Simulation summary

r2SCAN meta-GGA run on Ag-Au-In compound AgAu₆In₂ (C2/m, no. 12) finished: average of the 12 shortest interatomic distances from the Ag site = 2.956 Å
RPA@r²SCAN run on Ti₂TaC (titanium tantalum carbide) (P6₃/mmc, no. 194) (remark: doubtful: it includes the strain energy of another functional's geometry) finished: E_f = -0.41 eV atom⁻¹
DFT (PBEsol) run on Sr4PbTe5 (I4/mmm) finished: E_f = -1.46 eV atom⁻¹
AM05 run on Mo-Ru-Ag-Al compound Mo₃Ru₃AgAl (Pmm2, no. 25) finished: average DOS within approximately ±0.2 eV of the Fermi level = 0.968 states/eV per atom
r²SCAN+D3(BJ) run on FePtSe (iron platinum selenide) (P3̄m1, no. 164), in the unit cell of FeNiSe finished: magnetization M = 1.04 μ_B/atom
TPSS run on Ba-Pd-Cu-Ga compound BaPdCuGa (R3m, no. 160) (remark: doubtful: it includes the strain energy of another functional's geometry) finished: E_f = -0.41 eV atom⁻¹
DFT-LDA run on CsRbOsO4 (I-4), I-4 order with 78% unlike pairs finished: electron band mass = 2.61 m_0
DFT-LDA run on InAlWS₆ (indium aluminum tungsten sulfide) (P3̄1c, no. 163) (remark: doubtful: it includes the strain energy of another functional's geometry) finished: E_f = -0.65 eV atom⁻¹
HSE06 hybrid DFT run on CrPtF6 (P-1), spins alternating (100) planes (remark: doubtful: it includes the strain energy of another functional's geometry) finished: energy relative to the FM-initialized state = -13.68 meV per Cr atom
rev-vdW-DF2 run on hydrogen chloride (Fm3̄m, no. 225), external pressure of 1.5 GPa finished: average DOS within approximately ±0.2 eV of the Fermi level = 0.326 states/eV per atom, Fermi-surface average of vF = 3.104 10⁵ m/s, H − H(Pnma) = 1095 meV atom⁻¹
DFT (PBEsol) run on In₃AlN₄ (indium aluminum nitride) (Cm, no. 8) finished: directionally averaged hole effective mass (harmonic mean) = 0.175 m_0
r2SCAN meta-GGA run on MgZr₄N₅ (magnesium zirconium nitride) (Immm, no. 71) finished: calculated VBM–CBM gap = 0.00 eV
DFT (PBEsol) run on Ca₂SbI (P3m1, no. 156) finished: Voigt–Reuss–Hill shear modulus = 4.87 GPa, E_VRH = 13.79 GPa, c11 = 43.92 GPa, c12 = 17.05 GPa, c13 = 18.82 GPa
DD-r²SCANH run on sodium oxide (Fd3̄m, no. 227) finished: calculated minimum direct band gap = 4.878 eV
MS1 run on In₂AlPAs₂ (P3m1, no. 156), external pressure of 1.5 GPa finished: directionally averaged hole effective mass (harmonic mean) = 0.166 m_0
r2SCAN meta-GGA run on BaAg2 (Cmmm) finished: cell volume per atom = 29.7 A^3/atom; vs measured: BaAg2 (Imma): volume = 27.99 Å³/atom (293 K, diffraction)
SOGGA11 run on Li2RuO3 (C2/c), C2 order with 56% unlike pairs (remark: doubtful: it includes the strain energy of another functional's geometry) finished: E_f = -1.28 eV atom⁻¹
DFT-LDA run on černýite (copper cadmium tin sulfide) (remark: doubtful: it includes the strain energy of another functional's geometry) finished: E_f = -0.51 eV atom⁻¹
r2SCAN meta-GGA run on HfZr₂Pt₂NiAl₃ (Imm2, no. 44) finished: E_f = -0.99 eV atom⁻¹
DFT (PBEsol) run on Na₂InBiI₆ (sodium indium bismuth iodide) (R3, no. 146) finished: directionally averaged hole effective mass (harmonic mean) = 0.361 m_0
DFT (PBEsol) run on GdCo₂Ge₂ (gadolinium cobalt germanide) (I4/mmm, no. 139) (remark: not the ground state) finished: magnetization M = 1.42 μ_B/atom
SevenNet-l3i5 (machine-learned potential) run on AgNbO3 (C2/m) finished: cell volume per atom = 15.4 A^3/atom; vs measured: AgNbO3 (Pbcm): volume = 12.15 Å³/atom (292 K, diffraction)
r²SCAN+rVV10 run on CoNiZrSi₂ (cobalt nickel zirconium silicide) (F222, no. 22) (remark: doubtful: it includes the strain energy of another functional's geometry) finished: E_f = -0.80 eV atom⁻¹
DFT (PBEsol) run on Nb-Mn-Ga compound NbMn₂Ga (Fm3̄m, no. 225), ferromagnetic (110) planes stacked antiferromagnetically finished: D_calc = 8.726 g/cm^3, average nearest-neighbor distance ⟨dNN⟩ = 2.564 Å